| formula | space group | case | method | remark | result | experiment |
|---|---|---|---|---|---|---|
| Ga₂AlP₂Sb | Imm2 | - | LDA | - | softest optical mode frequency at q = 0 (negative if unstable) 68.56 cm-1 | - |
| tetragonal Fe2As | P4/nmm | - | WC | - | density of states within about 0.2 eV of the Fermi energy 0.930 states/eV per atom; DOS spin polarization near EF -71.32 %; maximum local spin moment 2.395 μB | ordered moment = 1.28 μB (for Fe, neutron diffraction) |
| yttrium scandium aluminum nitride (Y₂Sc₂AlN₅) | R3m | - | GGA-PBEsol | - | ΔEf -1.7 eV/atom | - |
| Cs₄TiGeCl₁₂ | R3̄m | - | SevenNet-0 (machine-learned potential) | - | K0 9 GPa | - |
| zirconium nitride (ZrN) | Fm3̄m | with the lattice vectors of NbN | GGA-PBEsol | doubtful | mean magnitude of the group velocity on the Fermi surface 11.43 10⁵ m/s | - |
| SnSi2O6 | C222 | - | GGA-PBE | - | ΔEf -2.3 eV/atom | - |
| lead calcium tantalum oxide (PbCaTa₂O₆) | P4/mmm | at a pressure of 8 GPa | HSEsol | - | calculated electronic band gap 0.0 eV | - |
| MoSi₄C₅ | P3m1 | uniaxially strained by +2.4% along [112̄0] | GGA-PBEsol | - | density of states within about 0.2 eV of the Fermi energy 0.164 states/eV per atom; E_strain 6.708 meV/atom; tension-positive uniaxial stress 8.701 GPa | - |
| zirconium silicide (Zr₅Si₃) | P6₃/mcm | with the lattice vectors of Ta₅Si₃ | GGA-PBE | - | mean nearest-neighbor separation 2.606 angstrom; average distance from the Zr site to its first coordination shell 2.942 angstrom | - |
| TiWAl₆ intermetallic | P4/mmm | - | PET-OMAD-S (machine-learned potential) | - | softest optical mode frequency at q = 0 (negative if unstable) 128.3 cm-1 | - |
| gallium aluminum antimonide (GaAlSb₂) | P3m1 | at a pressure of 20 GPa | HSE06@PBE | - | calculated minimum direct band gap 1.665 eV | - |
| Bi₂O₂S | I4/mmm | with the lattice vectors of Bi₂O₂Se | PET-MAD-S 1.6 (machine-learned potential) | without LO-TO splitting | maximum zone-center phonon frequency (no LO-TO splitting) 428 cm-1 | - |